DFT results

r2SCAN, with HSE06's ε∞ predicts that the lithium manganese titanium oxide LiMnTiO4 (P4322) has a low-frequency dielectric constant of 22.1. As measured, Sr2CuTeO6 (I4/m) has an ordered moment of 0.69 μB (for Cu, at 1.5 K, by neutron diffraction). r2SCAN predicts that Sr2CuTeO6 (I4/m) (remark: the magnetic order is undecided) has a largest site-resolved magnetic moment of 0.69 Bohr magnetons, a spontaneous magnetization of 0.09 T and an energy of the lowest non-ferromagnetic order relative to the ferromagnetic state of 0.0 meV per magnetic atom. PBEsol predicts that B2 ScZn has a G of 48 GPa and a modulus of elasticity of 121 GPa. r2SCAN predicts that intermetallic Mn2Co3Ga (Cmmm) has a bulk elastic modulus of 165 GPa.